Hf₃NbFe₈ (P3m1), +1.6% uniaxial strain along [0001]
functional: LAK
electronic density of states near the Fermi level (within about 0.4 eV): 0.516 states/eV per atom
spin polarization P close to the Fermi level: 17.86 %
maximum spin magnetic moment on a single atom: 2.670 μ_B

K₂TaSbO₆ (P4/mmm), +2% uniaxial strain along [110]
functional: DFT-PBEsol
remark: doubtful
directionally averaged hole effective mass (harmonic mean): 1.196 m₀

hP12-WB2 (P63/mmc)
functional: DFT-r2SCAN
unit-cell edge length a: 3.013 angstrom
lattice parameter c: 13.98 angstrom
ρ_calc: 12.42 g/cm^3
average nearest-neighbor distance: 1.937 angstrom
minimum distance from W to its nearest neighbors: 2.217 angstrom
maximum first-shell W–neighbour separation r_max: 2.364 angstrom
measured: a = 2.984, c = 13.886 Å (polycrystal, powder XRD); WB2 (hexagonal): density 12.75 g/cm³

ordered SnSe₁.₂₅S₀.₇₅ (Cm)
functional: HSE06@PBE
calculated minimum direct band gap: 1.496 eV

InGaO₃ (R32), R3 order with 75% unlike pairs
functional: PBEsol+D3
remark: doubtful: it includes the strain energy of another functional's geometry
energy relative to the R3̄ ordering: 16.34 meV atom⁻¹

NiZnSb (F-43m)
functional: PET-OMat-S (machine-learned potential)
remark: without LO-TO splitting
highest Γ-point phonon frequency: 195 cm⁻¹

cubic STO (Pm3̄m)
functional: DFT-PBE
calculated E_gap: 1.80 eV
measured: band gap 3.2 eV (cubic perovskite)

Ga₂BAs₃ (P3m1), -1% biaxial strain in the (0001) plane
functional: MACE-MPA-0 (machine-learned potential)
mean atomic volume: 20.2 Å3/atom

NbRuN₂ (P6̄)
functional: SevenNet-l3i5 (machine-learned potential)
formation energy per atom: -0.34 eV atom⁻¹

Co₂GaSn (P4/mmm), at 9 GPa
functional: SevenNet-l3i5 (machine-learned potential)
remark: doubtful: it relaxed to a cell whose proportions differ from the given one's by over 8%
mean atomic volume: 13.1 Å3/atom

ScInN2 (R-3m), -2.4% biaxial strain in the (0001) plane
functional: PET-OMAD-S (machine-learned potential)
lowest zone-centre optic mode frequency (negative when imaginary): 144.4 cm⁻¹

Nb₂CrSe₄ (C2/m)
functional: DFT-PBEsol
remark: doubtful
mean atomic volume: 17.9 Å3/atom
measured: volume 19.17 Å³/atom (diffraction)

Hf₄Cr₂CN (P3̄m1)
functional: DFT-PBE
ρ_calc: 11.23 g/cm^3
average nearest-neighbor distance: 2.417 angstrom
unit-cell edge length a: 3.175 angstrom
lattice parameter c: 14.30 angstrom
mean Hf-site bond distance (CN = 3): 2.268 angstrom

Al5InGa2Sb2As6 (Pm), +2% uniaxial strain along [010], other dimensions held
functional: DFT-PBEsol
average nearest-neighbor distance: 2.503 angstrom
minimum distance from In to its nearest neighbors: 2.620 angstrom
maximum first-shell In–neighbour separation r_max: 2.790 angstrom

Ba2CuO2Cl (R-3m)
functional: HSEsol
calculated minimum direct band gap: 3.866 eV

CuGe₂ (I4/mmm)
functional: PET-OMat-S (machine-learned potential)
mean atomic volume: 16.9 Å3/atom

AuIn₂Sn₂ (Aea2), +4.5% biaxial strain in the (001) plane
functional: DFT-PBE
electronic density of states near the Fermi level (within about 0.2 eV): 0.382 states/eV per atom

fluorite-type nickel disilicide, at 6 GPa
functional: GFN1-xTB (tight binding)
mean atomic volume: 14.2 Å3/atom
measured: NiSi2 (Fm-3m) at ambient pressure: volume 13.17 Å³/atom (diffraction)

WTi₃ (R3̄m)
functional: r2SCAN+rVV10
electronic density of states near the Fermi level (within about 0.2 eV): 1.704 states/eV per atom
mean carrier speed at the Fermi energy: 2.784 10⁵ m/s

ScAuGe (P4/nmm)
functional: SCAN
electronic density of states near the Fermi level (within about 0.4 eV): 0.483 states/eV per atom

Mg₃ZnS₃Se (Pmm2), -3% biaxial strain in the (001) plane
functional: WC
calculated E_gap: 2.50 eV

ZrPtSe₄ (P3̄m1)
functional: DFT-r2SCAN
electronic density of states near the Fermi level (within about 0.2 eV): 0.125 states/eV per atom

HfZrS₃O (Imma), Imm2 order with 36% unlike pairs
functional: DFT-r2SCAN
remark: doubtful: it includes the strain energy of another functional's geometry
formation energy per atom: -2.14 eV atom⁻¹

copper(I) oxide (Pn3̄m), -0.75% uniaxial strain along [001]
functional: MACE-MPA-0+D3(BJ) (machine-learned potential)
remark: without LO-TO splitting
highest Γ-point phonon frequency: 634 cm⁻¹
measured: unstrained Cu2O (Pn-3m): highest zone-centre phonon 79 meV (Γ4- (Γ15-) mode)

Co₃GeSi₂ (Cmmm), -2% biaxial strain in the (010) plane
functional: vdW-DF
magnetic moment: 0.18 μB/atom

ordered Hf₀.₇₅Zr₀.₂₅S₂ (P4̄m2), on the lattice of Hf3TiS8
functional: vdW-DF-cx
calculated E_gap: 0.57 eV

rock-salt GeS (Fm-3m)
functional: MACE-MPA-0 (machine-learned potential)
mean atomic volume: 20.3 Å3/atom
measured: GeS (Pnma): volume 20.54 Å³/atom (diffraction)

YSc₂InN₄ (I4̄m2)
functional: LAK
remark: doubtful: it includes the strain energy of another functional's geometry
formation energy per atom: -1.46 eV atom⁻¹

potassium hydrogen difluoride (I4/mcm)
functional: DFT-PBE
calculated E_gap: 7.68 eV

C14 ScFe₂ (P6₃/mmc), spins ferromagnetic
functional: DFT-r2SCAN
remark: doubtful: it includes the strain energy of another functional's geometry
formation energy per atom: -0.11 eV atom⁻¹

zirconium silicate (P4/mmm)
functional: DFT-PBE
remark: doubtful
electronic density of states near the Fermi level (within about 0.2 eV): 0.026 states/eV per atom

TaNb₃AsP₃ (Pmm2), +1.5% uniaxial strain along [100], other dimensions held
functional: DFT-PBEsol
average nearest-neighbor distance: 2.538 angstrom
minimum distance from Ta to its nearest neighbors: 2.526 angstrom
maximum first-shell Ta–neighbour separation r_max: 2.554 angstrom